HgSnBi$_2$ (space group I$\bar{4}$2d) / r2SCAN / calculated energy band gap 0.00 eV
InGa$_3$PSb$_3$ (space group Amm2) / PBEsol / frequency of the lowest Γ-point optical mode (negative values denote imaginary frequencies) 41.25 cm^-1 / R at 589 nm 43.48 % / refractive index at 589 nm 4.201 / refractive index at 193 nm 0.749 / extinction coefficient k at 193 nm 2.261
LaNiO2 (space group P4/mmm), at 5 GPa / PBEsol+U / net magnetic moment μ 0.23 μB per atom
ScBN$_2$ (space group R3m) / GW (G0W0@HSE06) / calculated direct gap E$_g$,dir 4.199 eV
MnAu2Ag6 (space group P-1), -2% uniaxial strain along [100] / PBEsol+DMFT / max. long-lived d moment (PM state) 3.818 μ_B / maximum instantaneous local moment of a d shell 3.894 μ_B
Fe$_3$SnCd$_2$ (space group P4/mmm) / LDA (remark: doubtful: it relaxed to a cell whose proportions differ from the given one's by over 8%) / density of states within about 0.2 eV of the Fermi energy 1.295 states/eV per atom / spin polarization near the Fermi level -56.75 % / elastic tensor component C$_{11}$ 119.4 GPa / elastic tensor component C$_{12}$ 116.3 GPa / elastic tensor component C$_{13}$ 117.7 GPa / elastic tensor component C$_{33}$ 109.3 GPa
Cr$_2$Se$_3$ (space group P$\bar{3}$1c), under biaxial strain of +1% in the (0001) plane / r2SCAN / volume 20.7 Å³ per atom [measured: unstrained Cr2Se3 (R-3): volume = 19.49 Å³/atom (diffraction)]
CdZr$_3$O (space group Cmcm), same cell size and shape as MgZr$_3$O / PBEsol / incompressibility 119 GPa